First-principles data

PBEsol predicts that K2NaScF6 (potassium sodium scandium fluoride) (No. 87) has an average volume per atom of 15 Å³ per atom. In the lab, K2NaScF6 (Fm-3m) shows a volume of 15.20 Å³/atom (diffraction).

PBEsol gives the Au-Ag-Sn compound Au6AgSn8 (No. 148) an average volume per atom of 23 Å³ per atom.

PET-OMat-S (machine-learned potential) gives the Y-Ni-Al compound Y2Ni2Al (No. 71) an average volume per atom of 19 Å³ per atom.

r2SCAN+D3(BJ) predicts that Si3GeS8 (I-42m) has an average volume per atom of 21 Å³ per atom.

PBEsol predicts that Cs4KNaAs2 (P-6m2) has an average volume per atom of 40 Å³ per atom.

PBEsol gives Zr2Ti3O5 (zirconium titanium oxide) (No. 12) an average volume per atom of 12 Å³ per atom.

r2SCAN+D3(BJ)-ATM gives CdTiTeO6 (P312) an average volume per atom of 12 Å³ per atom.

PBEsol predicts that NaLi7O8 (sodium lithium oxide) (No. 44) has an average volume per atom of 10 Å³ per atom.

optB88-vdW gives Al4PAs2Sb (No. 82) an average volume per atom of 25 Å³ per atom.

PBEsol gives Hf4TiC2N3 (Immm) an average volume per atom of 11 Å³ per atom.

PET-OMat-S (machine-learned potential) gives Cu3In (I4/mmm) an average volume per atom of 14 Å³ per atom.

HSE06 predicts that Y2Ni3InGe4 (yttrium nickel indium germanide) (No. 115) has an average volume per atom of 17 Å³ per atom.

HSE06+D3 gives In3GaTe2Se2 (No. 6) an average volume per atom of 32 Å³ per atom.

PET-OMat-S (machine-learned potential) gives Ca2Au2PSb (No. 156) an average volume per atom of 24 Å³ per atom.

PBEsol predicts that In2CS (No. 115) has an average volume per atom of 20 Å³ per atom.

PBEsol predicts that the La-Pd-Ni-Sn compound La3Pd2NiSn3 (No. 189) has an average volume per atom of 23 Å³ per atom.

PBEsol predicts that ZrVGe (zirconium vanadium germanide) (No. 139) has an average volume per atom of 16 Å³ per atom.

r2SCAN gives the Mg-Y-Ag compound Mg2YAg (No. 44) an average volume per atom of 22 Å³ per atom.

MEAM (force field) gives the V-Pt compound V8Pt (No. 139) an average volume per atom of 14 Å³ per atom.

r2SCAN predicts that TaMoO4 (I41md) has an average volume per atom of 11 Å³ per atom.

MACE-MPA-0 (machine-learned potential) gives the Ti-Ru-Fe-Al compound TiRuFeAl (No. 216) an average volume per atom of 13 Å³ per atom.

HSE06 predicts that YGe2NbO6 (No. 38) has an average volume per atom of 15 Å³ per atom.

r2SCAN+D3(BJ) predicts that ZrSnS2Se2 (C2/m) has an average volume per atom of 25 Å³ per atom.

PBEsol predicts that Ra2LaOsO6 (radium lanthanum osmium oxide) (No. 225) (remark: not the ground state) has an average volume per atom of 16 Å³ per atom.

r2SCAN+D3(BJ) gives Mo2S2SeTe (Pm) an average volume per atom of 21 Å³ per atom.

SevenNet-0 (machine-learned potential) gives the Pd-Au-Al compound PdAu4Al (No. 38) (remark: doubtful: it relaxed to a cell whose proportions differ from the given one's by over 8%) an average volume per atom of 17 Å³ per atom.

r2SCAN gives SnSi3CGe3 (No. 160) an average volume per atom of 20 Å³ per atom.

PET-OMat-S (machine-learned potential) gives the Hf-Mn-Rh compound Hf2MnRh (No. 123) an average volume per atom of 16 Å³ per atom.

MACE-MPA-0 (machine-learned potential) predicts that the Y-Au-Cu compound Y5AuCu4 (No. 123) has an average volume per atom of 22 Å³ per atom.

PBEsol gives the Ta-Rh-Ni compound TaRh2Ni (No. 139) an average volume per atom of 14 Å³ per atom.

optB88-vdW predicts that Li2O (lithium oxide) (No. 62) has an average volume per atom of 8 Å³ per atom. As measured, Li2O (Fm-3m) has a volume of 8.23 Å³/atom (diffraction).

MACE-MPA-0 (machine-learned potential) predicts that TiV2C2 (Immm) has an average volume per atom of 11 Å³ per atom.